DFT results

r2SCAN gives Li$_4$AgCl$_5$ (space group No. 160) (uniaxially strained by +2% along [1-100]) a calculated min. direct gap of 3.203 eV. PBEsol gives Li7TaO6 (space group R3) (+2.4% uniaxial strain along [0001], other dimensions held) a calculated min. direct gap of 4.660 eV. HSE06 gives YAl$_2$N$_3$ (space group No. 44) a calculated min. direct gap of 2.953 eV. PBEsol predicts that Al$_2$ZrO$_5$ (space group No. 63) (+0.5% biaxial strain parallel to (001)) has a calculated min. direct gap of 4.916 eV. B1WC gives GeSi$_5$ (space group No. 119) (uniaxially strained by -1.6% along [001]) a calculated min. direct gap of 1.059 eV. HSE06 predicts that ordered Zn$_{0.5}$Hg$_{0.5}$Te$_{0.5}$Se$_{0.5}$ (space group No. 8) has a calculated min. direct gap of 0.659 eV and a hole effective mass (harmonic mean over directions) of 0.148 mₑ. HSE06 gives CuAgB$_2$S$_4$ (space group No. 82) a calculated min. direct gap of 3.053 eV. r2SCANh predicts that Cs$_2$PdTe$_2$ (space group No. 71) has a calculated min. direct gap of 2.129 eV. PBEsol+D3(BJ) gives CdI2-type SiS$_2$ (uniaxially strained by -0.5% along [11-20]) a calculated min. direct gap of 1.971 eV. PBEsol+SOC gives KAg$_3$HfSe$_4$ (space group No. 215) a calculated min. direct gap of 1.679 eV. HSE06 predicts that InAl4As3Bi2 (space group Imm2) (on the lattice of InAl4As3Sb2) has a calculated min. direct gap of 0.954 eV. HSE06 gives rocksalt CaTe a calculated min. direct gap of 3.541 eV. mBJ gives high-pressure clinoenstatite (MgSiO$_3$) (-1.5% biaxial strain parallel to (001)) a calculated min. direct gap of 6.989 eV. As measured, unstrained MgSiO3 (enstatite, Pbca) has a band gap of 8.8 eV (300 K, normal-incidence specular reflectance). B3LYP predicts that CS$_2$ (space group No. 167) has a calculated min. direct gap of 4.307 eV. GW (G₀W₀@r2SCAN) gives CaAu$_2$SiSTe$_3$ (space group No. 8) a calculated min. direct gap of 1.359 eV. HSE06 gives YTaN$_2$O (space group No. 46) a calculated min. direct gap of 2.265 eV. In experiments on YTaN2O (alloy, Pnma), the band gap is 2.1 eV (diffuse reflectance). SCAN0 predicts that ordered In$_{0.5}$Ga$_{0.5}$N (space group No. 115) (under biaxial strain of +2% in the (100) plane, other dimensions fixed) has a calculated min. direct gap of 1.940 eV. As measured, In0.5Ga0.5N (alloy, wurtzite, P63mc) has a band gap of 1.75 eV (film, 295 K, optical absorption). HSE06 predicts that InBP2 (space group R3m) (-1.2% uniaxial strain along [1-100]) has a calculated min. direct gap of 0.863 eV. MGGAC gives ordered TiRhAs$_{0.5}$P$_{0.5}$ (space group No. 115) a calculated min. direct gap of 1.045 eV. HSE06 predicts that PbGeP$_2$ (space group No. 122) has a calculated min. direct gap of 0.502 eV. HSE06 predicts that RbLiCd$_3$O$_4$ (space group No. 8) has a calculated min. direct gap of 2.089 eV. DD-r2SCANH predicts that ZnI$_2$ (space group No. 164) has a calculated min. direct gap of 3.961 eV. Experiment gives ZnI2 (I41/acd) a band gap of 4.75 eV. DSH predicts that LiZnBiF$_6$ (space group No. 143) has a calculated min. direct gap of 8.804 eV. LDA predicts that Mg$_2$In$_2$O$_5$ (space group No. 160) has a calculated min. direct gap of 1.546 eV. PBEsol gives PbCd3Se4 (space group Cm) a calculated min. direct gap of 1.401 eV. PBEsol gives ordered Mg$_{0.5}$Hg$_{0.5}$S (space group No. 115) (4 GPa) a calculated min. direct gap of 1.228 eV. B3PW91 gives ordered TiSi$_{0.5}$Ge$_{0.5}$O$_4$ (space group No. 119) (using the Sn$_2$SiGeO$_8$ cell parameters) a calculated min. direct gap of 4.120 eV. HSE06 predicts that CdB$_2$SiO$_6$ (space group No. 148) has a calculated min. direct gap of 6.382 eV. DD-PBE0+SOC gives CsNbCl$_6$ (space group No. 148) (6 GPa) a calculated min. direct gap of 3.946 eV. vdW-DF-C09 predicts that Ba2ScVO6 (space group Fm-3m) has a calculated min. direct gap of 1.442 eV. HSE12s gives Zn5S3SeTe (space group R3m) a calculated min. direct gap of 1.240 eV. DD-r2SCANH gives RbAgMgCl$_4$ (space group No. 107) a calculated min. direct gap of 6.317 eV.